Crystal & Symmetry & Case & Method & Remark & Result & experiment \\
\hline
WSSe & - & sheet, +0.75% uniaxial strain along a shortest lattice vector & DFT-r2SCAN & doubtful & electron affinity (EA) 3.34 eV & - \\
Cr$_{3}$Ge$_{2}$ & P-6m2 & - & DFT (LDA) & - & bulk modulus B 209 GPa & - \\
GaAlN$_{2}$ & P3m1 & (0001) biaxial strain, ε$_{∥}$ = +3%, ε$_{⊥}$ = 0 & PET-MAD-S 1.6 (machine-learned potential) & - & elastic strain energy 29.02 meV/atom; average in-plane normal stress (+ tensile, − compressive) 13.35 GPa & - \\
ZrPtS$_{4}$ & - & 2D sheet & DFT-PBEsol & - & calculated band gap 0.73 eV & - \\
Sn$_{5}$Si$_{7}$ & Cm & +1% biaxial strain parallel to (001) & DFT-r2SCAN & - & largest Si–ligand distance in the first coordination shell 2.642 angstrom; ε$_{⊥}$ (normal to the (001) plane) -0.473 % & - \\
VPt2Se6 & C2/m & -4.5% biaxial strain in the (001) plane, other dimensions held & PBE+rVV10L & - & calculated band gap 0.00 eV & - \\
MoVTe4 & P-6m2 & +0.75% biaxial strain in the (0001) plane & rev-vdW-DF2 & - & ε$_{⊥}$ (normal to the (0001) plane) -0.686 % & - \\
WS2 & P63/mmc & +4.5% biaxial strain in the (0001) plane & SevenNet-l3i5+D3(BJ) (machine-learned potential) & - & atomic volume 18.7 Å³ per atom & unstrained WS2 (P63/mmc): volume = 17.68 Å³/atom (diffraction) \\
PbF2 & P212121 & on the lattice of SnF2 & DFT-PBE & - & calculated direct gap E$_{g}$,dir 4.273 eV & unstrained PbF2 (Fm-3m): band gap = 5.84 eV (298 K, reflectance) \\
Ti$_{3}$CN$_{2}$ & Immm & - & DFT-PBE & - & near-Fermi-level density of states (DOS, window half-width ≈ 0.2 eV) 0.364 states/eV per atom & - \\
monoclinic nickel(II) tungstate & - & - & DFT-PBEsol & - & largest on-site spin moment 1.506 μ_B & ordered moment = 2.25 μB (for Ni, by neutron diffraction, on a single crystal) \\
W$_{2}$Mo$_{2}$S$_{3}$Se$_{5}$ & P3m1 & -2% biaxial strain parallel to (0001) & PBE+D3(BJ) & - & lattice constant a 3.166 angstrom; c lattice constant 25.22 angstrom; ρ 7.967 g/cc; mean nearest-neighbor separation 2.458 angstrom; shortest bond length from W to its first coordination sphere 2.403 angstrom; largest W–ligand distance in the first coordination shell 2.524 angstrom & - \\
SnGe$_{2}$SiO$_{8}$ & Cmmm & -1% uniaxial deformation along [100] & HSE06@PBE & - & calculated band gap 3.73 eV & - \\
Li2TaNbO6 & C2/m & - & PET-OMat-S (machine-learned potential) & - & atomic volume 12.8 Å³ per atom & - \\
Sr2Ge2As3Cl3 & Cm & on the lattice of Sr2Sn2As3Cl3 & DFT-PBE & - & mean nearest-neighbor separation 2.709 angstrom; mean radius of the first coordination shell around the germanium site 2.914 angstrom & - \\
high quartz (silicon dioxide) & - & - & HSE06@PBE & - & calculated direct gap E$_{g}$,dir 7.724 eV & SiO2 (P42/mnm): optical gap = 8.75 eV (single crystal, 290 K, optical absorption threshold) \\